Calculated properties

Calculations on PbNb2O6 (P-31m) with HSE06 yield a net magnetic moment μ of 0.00 μB per atom.
Calculations on Al1 H6 La1 (R-3) (temperature: 300, bands: hse06, carriers: holes, doping: 19) with AMSET without the carriers' screening of phonons (r²SCAN's bands fitted to HSE06's, with spin-orbit coupling) yield a POP share of the total hole scattering rate at 300 K (pure crystal) of 80 %, an intrinsic hole–polar-phonon scattering rate at 300 K of 19.0 per ps and a p-type Seebeck coefficient S (10¹⁹ cm⁻³, 300 K, AMSET) of 368 uV/K.
With r2SCAN, we obtain for AgScSe2 (P-421m) a conduction-band density of states effective mass of 2.48 m₀, a m*_e along the lightest axis of 0.65 m₀, a heaviest principal electron mass of 2.00 m₀, a CB to CB+1 separation ΔE at the CBM k-point of 0.19 eV, a hole density-of-states effective mass of 0.50 m₀ and a smallest principal effective mass of holes of 0.47 m₀.
Calculations on Au1 O4 Pt1 (Cmmm) with r2SCAN yield a net magnetic moment μ of 0.00 μB per atom.
Calculations on Br3 Cs1 Sc1 (P63/mmc) with r²SCAN+rVV10 yield a transparency bandwidth above the lowest plasmon energy of 3.50 eV, a width of the spectral range with hyperbolic behavior of 1.09 eV, a CIE 1976 a,b chroma of 4, a L* of 31, an a* value of 0.00 and a b* color value (+ yellow, − blue) of -4.
With r2SCAN, we obtain for Ca1 Hg1 Li1 (Pnma) a minimum plasma energy over polarizations of 3.89 eV, a total solar absorptance of a smooth, flat surface of 25 %, a plasmonic FOM (−Re ε/Im ε) at 350 nm of 1.48, a spectral reflectance at 350 nm of 60 %, a luminous transmittance in daylight (10 nm film) of 39 % and a reflectivity difference ΔR between polarisations at λ = 350 nm of 10 points.
With r²SCAN+rVV10, we obtain for K1 P3 Si2 (C2/c) a mean atomic volume of 22.3 A^3/atom. In experiments on it, the volume is 22.44 Å³/atom (296 K, diffraction).
With r2SCAN, we obtain for LuOBr (P4/nmm) a mean atomic volume of 20.3 A^3/atom. Experimentally, LuOBr (P4/nmm) has a volume of 19.73 Å³/atom (293 K, diffraction).
Calculations on F4 Lu1 Na1 (P21/c) with r2SCAN (remark: without LO-TO splitting) yield a maximum zone-center phonon frequency (no LO-TO splitting) of 540 cm^-1.
Calculations on trigonal LaF3 with r2SCAN yield an enthalpy of formation of -4.51 eV/atom. Experimentally, LaF3 (P-3c1) has a formation enthalpy of -1699.5 kJ/mol (298 K).
Calculations on AlB2-type ZrB2 (P6/mmm) with PBEsol yield a thermal pressure coefficient at 300 K (PBEsol) of 3.56 MPa/K and an absolute value of the mean linear thermal expansion coefficient at 300 K (PBEsol) of 4.9 10⁻⁶/K.
With vdW-DF3-opt2, we obtain for Li1 Na1 O1 (P213) a ρ of 2.22 g cm⁻³ and a signed distance to the hull of all other phases (positive above) of 35 meV per atom.
Calculations on Ba1 Cd1 H1 Sb1 (P3m1) with r2SCAN yield a net magnetic moment μ of 0.00 μB per atom.
With r²SCAN, of the electrons alone, at long wavelengths, we obtain for Na3TlCl4 (Pm-3m) an optical refractive index of 1.742 and a linear birefringence of 0.000.
With r²SCAN+rVV10, we obtain for YCCl (C2/m) a ρ of 3.83 g cm⁻³, a signed distance to the hull of all other phases (positive above) of 16 meV per atom, a cohesive energy (E_coh) of 6.00 eV/atom and an electronic DOS g(E_F) of 0.23 per eV per atom.
Calculations on Ni2 P7 Si5 (C2) with r2SCAN yield a net magnetic moment μ of 0.00 μB per atom.
With r2SCAN, we obtain for O2 Sr1 (I4/mmm) a net magnetic moment μ of 0.00 μB per atom.
Calculations on Li1 N1 Se1 Ti1 (Pmmn) with r²SCAN+rVV10 yield a net magnetic moment μ of 0.00 μB per atom.
With DD-r²SCANH with spin-orbit coupling, we obtain for fergusonite LaNbO4 (C2/c) a calculated band gap E_g of 6.12 eV. When it is measured, the band gap is 4.35 eV (monoclinic fergusonite, powder, UV-vis diffuse reflectance).
Calculations on Nb3 Re1 (Fm-3m) with phonons alone in PBEsol, at 300 K yield an electron MFP at 300 K of 12.4 nm.
Calculations on NZP-type RbTi2(PO4)3 with r2SCAN yield a mean atomic volume of 13.2 A^3/atom. Measurements on it find a volume of 12.97 Å³/atom (295 K, diffraction).
With r2SCAN, we obtain for Cs2RbLuF6 (P21/c) a mean atomic volume of 21.8 A^3/atom.
With r2SCAN, we obtain for the (101) Cu1 Ge2 La3 surface (Pnma) a work function φ of 2.55 eV.
Calculations on Si6 Ta2 W1 (C222) with rev-vdW-DF2 yield an enthalpy of formation of -0.39 eV/atom.